{"compound": "Zn₄SSe₂Te", "space_group": "I-4, No. 82", "system": "+0.75% uniaxial strain along [100]", "method": "DFT-PBE", "calculated min. direct gap [eV]": 1.133}
{"compound": "TiHfO₄", "space_group": "Pc, No. 7", "system": "on the lattice of HfZrO4", "method": "WC", "calculated min. direct gap [eV]": 2.732}
{"compound": "AlGaN₂O₈", "space_group": "C2, No. 5", "system": "-0.8% biaxial strain in the (001) plane", "method": "HSE06@PBE", "calculated min. direct gap [eV]": 6.310}
{"compound": "Li₂SbNbO₆", "space_group": "Amm2, No. 38", "method": "DFT-HSE06", "calculated min. direct gap [eV]": 3.090}
{"compound": "shandite SnInCo₃S₂", "method": "GW (G0W0@PBE)", "calculated min. direct gap [eV]": 0.615}
{"compound": "Zr₂CaSrO₆", "space_group": "P4/mmm, No. 123", "method": "DFT-PBE", "calculated min. direct gap [eV]": 3.632}
{"compound": "beta-Si3N4", "space_group": "P63/m", "system": "at 4 GPa, started as P63", "method": "PBEsol0", "calculated min. direct gap [eV]": 6.717, "lab value": "Si3N4 (c (cubic), Fd-3m) at ambient pressure: band gap = 4.8 eV"}
{"compound": "scheelite-type ReAgO₄", "system": "+3.6% biaxial strain in the (100) plane", "method": "GLLB-SC", "calculated min. direct gap [eV]": 4.026}
{"compound": "PtZrS₄", "space_group": "P2/m, No. 10", "method": "DFT-HSE06", "calculated min. direct gap [eV]": 1.694}
{"compound": "BaSnO2", "space_group": "Pma2", "system": "on the lattice of PbSnO2", "method": "HSE06@PBE", "calculated min. direct gap [eV]": 2.904}
{"compound": "Al₅GaAs₆", "space_group": "P3m1, No. 156", "method": "DFT (LDA)", "calculated min. direct gap [eV]": 1.083}
{"compound": "Sn₃Se₅S", "system": "atomically thin sheet, +2% biaxial strain in its plane", "method": "DFT-PBE", "calculated min. direct gap [eV]": 1.170}
{"compound": "ZrNCl", "space_group": "R-3m", "system": "-4.5% biaxial strain in the (0001) plane", "method": "DFT-HSE06", "calculated min. direct gap [eV]": 3.724, "lab value": "unstrained ZrNCl (R-3m): smallest direct gap = 3.4 eV (at an unstated temperature, by optical absorption)"}
{"compound": "MoTe₂", "system": "atomically thin sheet, +1.2% biaxial strain in its plane", "method": "DFT-HSE06", "calculated min. direct gap [eV]": 1.411}
{"compound": "Pb₂O₃", "space_group": "Cmcm, No. 63", "method": "DFT-PBEsol", "calculated min. direct gap [eV]": 1.046}
{"compound": "BiSbSTe₂", "space_group": "Pm, No. 6", "system": "+1.5% biaxial strain in the (001) plane", "method": "DFT-PBEsol", "remark": "doubtful: the gap is so narrow that the bands may be crossed or inverted", "calculated min. direct gap [eV]": 0.235}
{"compound": "GaAl2N3", "space_group": "Cm", "system": "+1% uniaxial strain along [100]", "method": "PBE+D4", "calculated min. direct gap [eV]": 3.163, "lab value": "GaAl2N3 (alloy, P63mc): band gap = 4.87 eV (film, optical transmittance and reflectance)"}
{"compound": "Sn2ZrHfO6", "space_group": "Pmm2", "method": "HSE06@PBE", "calculated min. direct gap [eV]": 2.824}
{"compound": "ZrSi₅N₈", "space_group": "I-4, No. 82", "system": "+0.8% uniaxial strain along [100]", "method": "HSE06@PBE", "calculated min. direct gap [eV]": 4.543}
{"compound": "HfSiC₂", "space_group": "P6₃mc, No. 186", "method": "DFT-PBEsol", "calculated min. direct gap [eV]": 0.996}
{"compound": "Cs2O", "space_group": "Pnnm", "method": "DFT-PBEsol", "calculated min. direct gap [eV]": 1.254, "lab value": "Cs2O (R-3m): smallest direct gap = 2.2 eV (powder, 4.2 K, optical absorption)"}
{"compound": "AlInPSb", "space_group": "Pmm2, No. 25", "system": "-0.75% biaxial strain in the (010) plane", "method": "PBEsol+D3", "remark": "doubtful: the gap is so narrow that the bands may be crossed or inverted", "calculated min. direct gap [eV]": 0.148}
{"compound": "Zn₂SSe", "space_group": "Pmn2₁, No. 31", "system": "+1.6% biaxial strain in the (010) plane", "method": "HSE06@PBE", "calculated min. direct gap [eV]": 2.566}
{"compound": "rock salt PbSe", "space_group": "Fm-3m, No. 225", "system": "at 1 GPa", "method": "DFT-PBEsol", "remark": "doubtful: the gap is so narrow that the bands may be crossed or inverted", "calculated min. direct gap [eV]": 0.109, "lab value": "PbSe (rocksalt, Fm-3m) at ambient pressure: smallest direct gap = 0.29 eV (300 K, direct)"}